C5H10ErNO8 (P21): theory against experiment

Volume. Calculations give 8.77 Å³/atom with r2SCAN+rVV10. Experiment gives 9.14 Å³/atom (290 K, diffraction).